When Mn6Fe3Co2Ni [Cm] (+0.5% biaxial strain in the (001) plane) is calculated with DFT (r2SCAN), the density of states within about 0.4 eV of the Fermi level is 1.280 states/eV per atom, the energy relative to the unstrained cell is 0.882 meV/atom and the mean in-plane stress, positive in tension is 2.623 GPa. Measurements on unstrained WC (P-6m2) find a volume of 10.32 Å³/atom (diffraction). When hexagonal WC [P-6m2] (+0.75% biaxial strain in the (11-20) plane) is calculated with r²SCAN+SOC, the volume is 10.5 Å³/atom.